First-principles data

| crystal | symmetry | case | functional | calculated band gap [eV] | expt. |
|---|---|---|---|---|---|
| hexagonal YGa2 | P6/mmm | -1.5% (11-20) biaxial strain | optB86b-vdW | 0.00 | unstrained YGa2 (C32, P6/mmm): band gap 0 eV (a metal, no gap) |
| B2 KCl | Pm-3m | - | GW (G₀W₀@PBE) | 7.91 | KCl (phase not stated): band gap 8.7 eV (crystal band edge) |
| orthorhombic silicon carbide | Imm2 | - | GGA-PBE | 0.34 | SiC (phase not stated): band gap 2.3 eV (298 K, one of two polymorphs) |
| vacancy-ordered double perovskite rubidium hexachlorostannate | - | - | rSCAN | 3.01 | optical gap 4.42 eV (powder, diffuse reflectance) |
| RhTe | P63/mmc | - | AM05 | 0.00 | - |
| fcc aluminum | - | -0.5% (110) biaxial strain | PBE+D3(BJ) | 0.00 | unstrained Al (Fm-3m): band gap 0 eV (a metal, no gap) |
| B2 CoAl | Pm-3m | +1% uniaxial strain along [001] | GGA-PBEsol | 0.00 | unstrained CoAl (Pm-3m): band gap 0 eV (metallic, no gap) |
| monoclinic hafnia | P2_1/c | - | GGA-PBEsol | 3.96 | band gap 5.9 eV |
| PbF2 | Fm-3m | - | LDA | 4.18 | band gap 5.0 eV (CaF2 type, approximate) |
| half-Heusler TiCoSb | F-43m | - | rVV10 | 1.05 | - |
| PdZnF6 | R-3 | on the lattice of PdCdF6 | HSE06@PBE | 3.52 | - |
| fluorite-type mercuric fluoride | - | - | LDA | 0.69 | - |
| AsAlNP | Pmm2 | - | r²SCAN | 0.00 | - |
| rock-salt rubidium fluoride | - | - | HSE06@PBE | 7.82 | band gap 10.4 eV |
| orthorhombic SiS2 | Ibam | - | LDA | 2.38 | - |
| zinc-blende aluminum arsenide | - | -0.5% [111] uniaxial strain | GW (G₀W₀@PBE) | 1.98 | unstrained AlAs (F-43m): band gap 2.17 eV (298 K) |
| B1 barium selenide | - | at p = 2 GPa | HSE06@PBE | 2.62 | BaSe (Fm-3m) at ambient pressure: band gap 3.58 eV |
| zinc-blende boron phosphide | F-43m | +2.4% [001] uniaxial strain | r²SCAN | 1.24 | unstrained BP (F-43m): band gap 2.0 eV (300 K) |
| tetragonal BaO2 | I4/mmm | +4.5% shear strain between [110] and [001] | GW (G₀W₀@PBE) | 3.92 | - |
| cubic lithium zinc phosphide | F-43m | - | HSE06@PBE | 1.91 | band gap 2.04 eV (direct) |
| rock-salt magnesium selenide | Fm-3m | - | PBE+D3 | 1.75 | MgSe (zinc blende, F-43m): band gap 4.05 eV (300 K) |
| tetragonal Ba2SO | P4/mmm | - | GGA-PBEsol | 1.53 | - |
| hexagonal lithium niobate | P6_3 | - | PBE0@PBE | 5.81 | LiNbO3 (R3c): optical gap 3.72 eV (single crystal, nominally pure, congruent composition (Li-deficient), optical transmission edge) |
| wurtzite cadmium sulphide | P6_3mc | at p = 6 GPa | PBE+D3 | 1.40 | CdS (hexagonal, P63mc) at ambient pressure: band gap 2.42 eV |